{"formula": "SnGe", "sg": "P3m1", "xc": "SCAN", "atomic volume [Å3/atom]": 28.9}
{"formula": "HfKLaO6Ti", "sg": "No. 216", "xc": "DFT-r2SCAN", "atomic volume [Å3/atom]": 12.8}
{"formula": "CoRu3", "sg": "No. 166", "case": "cell parameters taken from CoCu3", "xc": "TPSS", "density of states within about 0.2 eV of the Fermi energy [states/eV per atom]": 1.175, "avg. Fermi velocity vF [10⁵ m/s]": 4.749}
{"formula": "C3Si5", "sg": "No. 15", "xc": "PW91", "reciprocal of the direction-averaged inverse hole effective mass [m_e]": 0.419}
{"formula": "ordered Mg0.25Zn0.75O", "sg": "No. 8", "case": "at a pressure of 2.5 GPa", "xc": "rigid-ion Morse (force field)", "atomic volume [Å3/atom]": 11.5}
{"formula": "Cd7S6Se", "sg": "No. 160", "xc": "DFT-PBE", "reciprocal of the direction-averaged inverse hole effective mass [m_e]": 0.367}
{"formula": "C3Si2Ta", "sg": "No. 156", "xc": "TPSS", "ΔHf [eV/atom]": -0.07}
{"formula": "BrNa2PRb2", "sg": "No. 99", "xc": "DFT-PBE", "bulk modulus B0 [GPa]": 14}
{"formula": "LaScO3", "sg": "P3m1", "case": "on the lattice of LaYO3", "xc": "DFT-PBE", "remark": "without LO-TO splitting", "ω_max(Γ) [1/cm]": 582}
{"formula": "matlockite ClFPb", "case": "uniaxial strain ε = -4.5% along [001]", "xc": "DFT-PBEsol", "εs": 39.1}
{"formula": "N5Sc4Y", "sg": "No. 166", "xc": "DFT-PBEsol", "ΔHf [eV/atom]": -2.02}
{"formula": "Ba2O9SrTi3", "sg": "No. 38", "case": "-1.5% (001) biaxial strain", "xc": "mBJ", "conduction-band effective mass [m_e]": 0.84}
{"formula": "CoGeNiSi", "sg": "No. 6", "case": "+1% (001) biaxial strain", "xc": "DFT-PBE", "density of states within about 0.4 eV of the Fermi energy [states/eV per atom]": 0.447, "energy difference ΔE with respect to the unstrained lattice [meV atom⁻¹]": 2.331, "mean in-plane stress σ∥ (positive = tensile) [GPa]": 2.679}
{"formula": "ordered In0.5Al0.5Sb", "sg": "No. 8", "case": "uniaxial strain ε = -1% along [010]", "xc": "DFT-PBEsol", "longest center-to-vertex distance in the Sb coordination polyhedron [Å]": 3.083, "average lateral strain [%]": 0.370}
{"formula": "Au4Cu2Pd3Sb3", "sg": "No. 156", "xc": "DFT-PBE", "density of states within about 0.4 eV of the Fermi energy [states/eV per atom]": 0.497}
{"formula": "Fe2O6SrZr", "sg": "No. 123", "xc": "DFT-r2SCAN", "density of states within about 0.2 eV of the Fermi energy [states/eV per atom]": 0.450, "spin polarisation near the Fermi level [%]": -51.24, "maximum local spin moment [μB]": 2.745}
{"formula": "In5Al3P4As4", "sg": "Cm", "xc": "DFT-HSE06", "computed direct band gap [eV]": 1.513}
{"formula": "In6GaP5As2", "sg": "I4mm", "case": "+0.8% biaxial strain in the (001) plane", "xc": "DFT-r2SCAN", "cell parameter a [Å]": 3.896, "lattice constant c [Å]": 39.09, "crystal density [g/cc]": 5.952, "avg. NN distance rNN [Å]": 2.651, "minimum distance from P to its nearest neighbors [Å]": 2.445, "longest center-to-vertex distance in the P coordination polyhedron [Å]": 3.381}
{"formula": "AsInPt5", "sg": "No. 123", "case": "+3% (100) biaxial strain", "xc": "MACE-MPA-0 (machine-learned potential)", "atomic volume [Å3/atom]": 17.0}
{"formula": "CoMoRu2", "sg": "No. 123", "xc": "MACE-MPA-0 (machine-learned potential)", "Voigt–Reuss–Hill shear modulus [GPa]": 135.7, "Hill-averaged Young's modulus [GPa]": 350.8, "elastic stiffness coefficient c11 [GPa]": 422.6, "elastic stiffness coefficient c12 [GPa]": 198.1, "elastic stiffness coefficient c13 [GPa]": 229.4, "elastic stiffness coefficient c33 [GPa]": 384.5}
{"formula": "rutile O2V", "sg": "No. 136", "xc": "DFT (LDA)", "net spin moment [μB per atom]": 0.31}
{"formula": "CdMg4MnTl", "sg": "No. 2", "xc": "DFT-PBE", "net spin moment [μB per atom]": 0.00}
{"formula": "SSiZr", "sg": "No. 129", "case": "-0.8% (110) biaxial strain", "measured": "unstrained SSiZr (P4/nmm): volume 16.95 Å³/atom (diffraction)", "xc": "DFT-PBEsol", "atomic volume [Å3/atom]": 16.3}
{"formula": "α-Zr", "sg": "No. 194", "case": "sheared by +3.38% between the [0001] and [1-100] axes", "xc": "EAM (force field)", "remark": "without LO-TO splitting", "ω_max(Γ) [1/cm]": 172}